Computed values

compound	space group	system	lab value	functional	remark	calculated band gap [eV]
Bi3AsSeSTe4	-	ultrathin sheet	-	PBE+D3	-	0.8
WMo2ReSe8	-	ultrathin sheet, on the lattice of WMo2ReS8	-	GGA-PBEsol	-	0.0
RuCoNiSi6	P3m1	at 4.5 GPa	-	optB86b-vdW	-	0.0
Tl3As5O9	P31m	-	-	HSE	-	4.1
Ge7Si	Pmm2	-1.5% biaxial strain in the (100) plane	-	HSE	doubtful: the step to a band edge, which was taken from another method's bands, may not hold here	0.7
GaAl2AsSb2	P3m1	-2.25% biaxial strain in the (0001) plane	-	GW (G0W0 from PBE)	-	0.8
V2HfCN2	P3m1	-	-	TPSS	-	0.0
zirconium tetrafluoride	Ccce	-	-	HSE06@PBE	-	8.3
YInGa2O6	P-3m1	-	-	HSE06@PBE	-	3.5
Cd3Se2Te	Immm	-	-	HSE	-	0.0
zinc thiogallate	R-3m	-	-	r²SCAN+D3(BJ)	-	1.6
Pb2NbTiO6	P4/mmm	-	-	GGA-PBE	-	0.0
In2AlAsSb2	Imm2	+3.6% biaxial strain in the (100) plane	-	DFT-LDA	-	0.0
tetragonal rutile tin dioxide	-	-	band gap 3.6 eV (0 K)	HSE06@PBE	-	2.8
gallium phosphide	F-43m	on the lattice of InP	unstrained GaP (phase not stated): band gap 2.34 eV (77 K)	HSE	-	0.5
Ag5FCl4	I4/mmm	+3% biaxial strain in the (100) plane	-	HSE06@PBE	-	1.6
Zn2SeTe	P3m1	-2.4% uniaxial strain along [0001]	unstrained ZnSe0.5Te0.5 (alloy, F-43m): band gap 2.12 eV	r²SCAN	-	1.1
MgZnO2	C2/m	-	Mg0.5Zn0.5O (alloy): band gap 4.5 eV (film, metastable solid solution)	HSE06@PBE	-	3.8
PbTi2SnO6	R32	-	-	r²SCAN	-	1.3
t-selenium	-	-	band gap 1.85 eV	HSE06@PBE	-	1.0
ZnGa6SiN8	Pm	at 9 GPa	-	PBE0@PBE	-	4.2
BaMnAsBi	I-4m2	on the lattice of BaMnSbBi	-	r²SCAN	-	0.0
Ge2STe	Cm	-1.5% biaxial strain in the (100) plane	-	PW91	-	0.5
wurtzite aluminum antimonide	-	-2.25% biaxial strain in the (10-10) plane	unstrained AlSb (F-43m): band gap 1.6 eV (300 K)	DFT-LDA	-	0.8